Computed values

TiSiO4 (space group I-4m2); AM05; lowest zone-centre optic mode frequency (negative when imaginary): 242.5 cm^-1
hexagonal MnCoGe; PET-OMat-S (machine-learned potential) (remark: without LO-TO splitting); highest phonon wavenumber at q = 0 (without LO–TO splitting): 286 cm^-1
cubic Ca6Mg2N (space group Fm-3m); PET-OMAD-S (machine-learned potential); cell volume per atom: 29.6 Å^3/atom
CdI2-type SnSe2, (0001) biaxial strain, ε_∥ = +3%, ε_⊥ = 0; evGW0@r²SCAN; calculated energy band gap: 1.33 eV [expt.: unstrained SnSe2 (CdI2 type (C6), P-3m1): band gap 1.0 eV (indirect)]
rhombohedral SrReF6 (space group R-3); DFT-HSE06; calculated energy band gap: 4.08 eV
tetragonal Ba2SiO4 (space group I4/mmm); CHGNet 0.3.0 (machine-learned potential); cell volume per atom: 14.6 Å^3/atom [expt.: Ba2SiO4 (Pnma): volume 15.84 Å³/atom (diffraction)]
rhombohedral KIBr2 (space group R-3m); DFT-r2SCAN; mass density: 3.671 g cm⁻³; average distance from each atom to its closest neighbor: 2.952 Å; a: 6.269 Å; mean distance d_avg of the 8 nearest atoms from the K site: 3.691 Å
tetragonal BaFe2C2 (space group I4/mmm), (001) plane strained biaxially by +3%; DFT (LDA); cell volume per atom: 13.8 Å^3/atom
monoclinic Sn3S2Se4 (space group Cm); r²SCAN+D3(BJ); reciprocal of the direction-averaged inverse hole effective mass: 0.476 m0
hexagonal LaZnSi (space group P-6m2), (0001) plane strained biaxially by +2%; DFT-r2SCAN; calculated energy band gap: 0.00 eV
Ta2HfSi6 (space group C222); PET-OMat-S (machine-learned potential); bulk elastic modulus: 167 GPa
monoclinic Bi4Se4I3Cl (space group Cm); PET-OMat-S+D3(BJ) (machine-learned potential); lowest zone-centre optic mode frequency (negative when imaginary): 17.80 cm^-1
ZnHgSeTe (space group P3m1); DFT-HSE06; calculated lowest direct band-gap energy E_dir: 0.198 eV
Au4ZnGe2 (space group P4/mmm); DFT-HSE06 (remark: doubtful: it includes the strain energy of another functional's geometry); heat of formation: 0.05 eV/atom
SnGe4O9 (space group C2); DFT-HSE06; average electron effective mass: 1.14 m0
monoclinic Cd2Ge2AsP3 (space group C2), uniaxial strain ∥ [100]: +2%; DFT-HSE06; cell volume per atom: 23.4 Å^3/atom